Calculated properties

- Ti4TaAl5 (P2/m): PET-OMat-S (machine-learned potential) volume 16.3 Å³/atom
- CdHg3Ge2Te8 (C2): HSE06 volume 35.4 Å³/atom
- Sc6Te3SeS2 (C2/m): PBEsol volume 20.9 Å³/atom
- Hf2ZrN2O3 (Amm2): r2SCAN volume 14.0 Å³/atom
- Cd5HgSe6 (P31m): PET-OMAD-S+D3(BJ) (machine-learned potential) volume 27.4 Å³/atom
- ordered Cd0.5Zn0.5O (Pna21): r²SCAN+D3(BJ)-ATM volume 13.7 Å³/atom
- Ag3Br3Cl2 (Cm): PET-OMat-S (machine-learned potential) volume 29.5 Å³/atom
- Bi4O7 (P-1): MACE-MPA-0+D3(BJ) (machine-learned potential) volume 15.6 Å³/atom; vs experiment: volume = 15.47 Å³/atom (diffraction)
- α-TeVO4: MACE-MPA-0 (machine-learned potential) volume 13.4 Å³/atom; vs experiment: volume = 12.78 Å³/atom (diffraction)
- In3Ga3PAs5 (R3): PBEsol volume 24.9 Å³/atom
- Ba2SH2 (P-3m1): r²SCAN-L volume 25.5 Å³/atom
- GeSi2 (P21/m): HSE06 volume 21.0 Å³/atom